compound & space group & case & functional & remark & result & experiment \\
\hline
TaSi$_3$C$_4$ & Amm2 & at p = 6 GPa & PET-OMAD-S (machine-learned potential) & - & V/N 11.0 Å^3/atom & - \\
Hf$_2$NiSi$_2$ & C2/m & - & PET-OMat-S (machine-learned potential) & - & bulk modulus 166 GPa & - \\
PbZn$_4$S$_3$Se$_2$ & I$\bar{4}$m2 & - & PET-MAD-S 1.6 (machine-learned potential) & without LO-TO splitting & top zone-centre optical mode 315 cm^-1 & - \\
CoNi$_{12}$Li$_3$ & P4/mmm & - & PET-OMat-S (machine-learned potential) & - & formation energy 0.01 eV per atom & - \\
HgZn4SeTe4 & Cm & - & mBEEF & - & computed band gap 0.82 eV & - \\
Hf2Rh2GaAl & P-6m2 & - & GGA-PBEsol & - & V/N 16.0 Å^3/atom & - \\
BaLaZnNbO6 & P1 & -1% uniaxial strain along [001] & HSE & - & computed band gap 4.87 eV & - \\
LaMnGe & P4/nmm & uniaxial strain ∥ [001]: -1% & GGA-PBEsol & - & D(E) averaged from about 0.2 eV below to about 0.2 eV above E$_F$ 0.843 states/eV per atom; DOS spin polarization near E$_F$ -71.52 %; max. atomic spin moment m$_s$ 1.966 μB; magnetocrystalline anisotropy energy (positive for an easy axis) 0.222 meV/atom; K$_u$ 1.746 MJ/m³; atomic orbital magnetic moment (most magnetic element) 0.016 μB & unstrained LaMnGe (P4/nmm): ordered moment 3.58 μB (for Mn, 2 K, neutron powder diffraction) \\
CClF$_3$ & Cmc2$_1$ & at p = 6 GPa & r2SCAN+rVV10 & - & V/N 11.9 Å^3/atom & - \\
inverse Heusler Fe$_2$CoSi & F$\bar{4}$3m & (001)-plane biaxial strain: +3%, cell clamped out of plane & HSE12s & - & computed band gap 0.00 eV & - \\
I$_6$In$_2$LaNa & R3 & -1.5% uniaxial strain along [0001] & PET-OMat-S (machine-learned potential) & - & total energy per atom referenced to zero strain 0.259 meV/atom; applied uniaxial stress (σ > 0 for tension) -0.117 GPa & - \\
MoO$_3$-II & P2$_1$/m & [100], [010] shear strain component = +1.5% & B1WC & - & computed band gap 3.17 eV & unstrained MoO3 (orthorhombic alpha-MoO3, Pnma): band gap 3.2 eV \\
CaPt$_2$GaSn & P4/nmm & - & SCAN & - & D(E) averaged from about 0.2 eV below to about 0.2 eV above E$_F$ 0.524 states/eV per atom & - \\
GeSb$_2$S$_4$ & I$\bar{4}$m2 & - & r²SCAN & - & V/N 23.1 Å^3/atom & - \\
Sn$_6$Te$_5$Se & C2/m & - & SevenNet-0 (machine-learned potential) & - & Voigt–Reuss–Hill shear modulus 20.68 GPa; aggregate Young's modulus Y (VRH) 52.65 GPa; Poisson's ratio (Voigt–Reuss–Hill average) 0.273; polycrystalline longitudinal elastic wave velocity v$_l$ 3.275 km/s; S-wave velocity of the polycrystalline material 1.830 km/s; Debye temperature derived from elastic moduli 191.0 K & - \\
MgBe$_4$SSe$_4$ & R3m & - & GGA-PBEsol & - & average electron effective mass 0.37 m_e & - \\